First-principles data

| compound | space group | case | theory | remark | result | expt. |
|---|---|---|---|---|---|---|
| Zn₂MgSrF₈ | No. 65 | Al incorporated on the Zn sublattice, 1/8 substitution | DFT-r2SCAN | doubtful: a missing or small moment may come from starting with too little spin, or none | substitutional energy -2.23 eV | - |
| Sb₆Se₂Te₇ | No. 1 | Sn incorporated on the Sb sublattice (site 6 of 6), 1/12 substitution | MACE-MPA-0 (machine-learned potential) | doubtful: it includes the strain energy of another functional's geometry | substitutional energy -0.32 eV | - |
| Cr₂NbSe₆ | No. 12 | free-standing 2D crystal, 1L | r²SCAN+rVV10 | - | average nearest-neighbor distance ⟨d_NN⟩ 2.508 Å; thickness between the outermost atoms 3.224 Å; lattice parameter a 3.498 Å; lattice constant b 17.98 Å | - |
| SnGe₅ | No. 25 | P incorporated on the Ge sublattice (site 4 of 7), 1/20 substitution | r²SCAN+SOC | - | substitutional energy 0.57 eV | - |
| Ni₃PdCo | No. 8 | - | PBEsol+DMFT | - | maximum dynamically screened moment of a d shell in the paramagnetic state 1.222 μB; largest instantaneous d-shell magnetic moment 1.758 μB; quasiparticle mass enhancement 1/Z 2.644 | - |
| CdAg₂SiSeTe₃ | No. 8 | neutral Te on the Se site, 32-atom supercell, referenced to the pure elements | r²SCAN+SOC | doubtful: it includes the strain energy of another functional's geometry | E_f 0.45 eV | - |
| BaIr | R-3m | (11-20) surface, 8.7 Å film | DFT-HSE06 | - | average DOS within approximately ±0.2 eV of the Fermi level 0.314 states/eV per atom; electron spin polarization in an energy window around E_F -29.22 %; largest local spin magnetic moment μ_spin 0.552 μB | - |
| NbTaHfN₃ | No. 156 | neutral O interstitial, 48 atoms per supercell | HISS | - | average DOS within approximately ±0.4 eV of the Fermi level 0.208 states/eV per atom | - |
| CrAsTe | Pca21 | (100) surface, 9.4 Å film | DFT-PBEsol | - | VBM depth below vacuum 4.80 eV | - |
| ordered Ta₀.₅Nb₂.₅Te₄ | No. 6 | - | OFR2 | doubtful: it includes the strain energy of another functional's geometry | E_f -0.50 eV atom⁻¹ | - |
| L12 GaFe₃ | - | - | DFT-r2SCAN | - | volume 12.1 Å3/atom | volume = 12.45 Å³/atom (diffraction) |
| TiPd2 | I4/mmm | Pb substituting for Pd, 1 in 18 | DFT-HSE06 | - | average DOS within approximately ±0.4 eV of the Fermi level 0.353 states/eV per atom | - |
| zinc metavanadate | No. 38 | - | OFR2 | - | computed energy band gap 1.65 eV | ZnV2O6 (C2/m): band gap = 2.09 eV (powder, diffuse reflectance) |
| Pt₂Te₃ | No. 12 | W incorporated on the Pt sublattice (next to 3 Pt and 3 Te), 1/12 substitution | rVV10 | - | average DOS within approximately ±0.4 eV of the Fermi level 0.397 states/eV per atom | - |
| 3R-WS2 | R3m | sheet, 4 layers | r²SCAN+D3(BJ) | doubtful | VBM depth below vacuum 5.35 eV | WS2 (R3m): ionisation energy = 5.74 eV (film, 1 layer) |
| ZnIrLa | No. 62 | neutral vacancy on the La sublattice, 24-atom supercell, referenced to the pure elements | DFT-HSE06 | doubtful: it includes the strain energy of another functional's geometry | E_f 4.04 eV | - |
| Ir2Co2NiAl5 | - | (110) film, about 8 Å thick ({101} on the underlying tetragonal axes), with Pt for the outermost Al | DFT-r2SCAN | doubtful | work function φ 4.69 eV | - |
| ScBi₃O₆ | No. 148 | - | DFT-PBEsol | - | average electron effective mass 1.24 mₑ | - |
| UFe8Al4 | C2/m | - | DFT-r2SCAN | doubtful | average DOS within approximately ±0.4 eV of the Fermi level 0.737 states/eV per atom; electron spin polarization in an energy window around E_F -37.94 %; largest local spin magnetic moment μ_spin 2.502 μB | - |
| (010) Cu₃AsSe₄ surface | No. 31 | 13.4 Å thick film | DFT-r2SCAN | - | work function φ 5.48 eV | - |
| Pd7Sn | Fm-3m | Sb substituting for Sn, 1 in 4 | DFT-r2SCAN | - | average DOS within approximately ±0.4 eV of the Fermi level 1.076 states/eV per atom | - |
| GaIn₂N₃ | No. 20 | neutral vacancy on the N sublattice (next to 2 Ga and 2 In), 24-atom supercell, referenced to the pure elements | DFT-PBEsol | - | E_f 1.99 eV | - |
| YGe | No. 15 | neutral Ge on the Y site, in the germanium-rich limit, using a cell of 32 atoms | r²SCAN+SOC | doubtful: it includes the strain energy of another functional's geometry | E_f 1.20 eV | - |
| RhTeCl | No. 12 | free-standing 2D crystal, thickness of 2 layers | rVV10 | - | electron affinity 4.63 eV | - |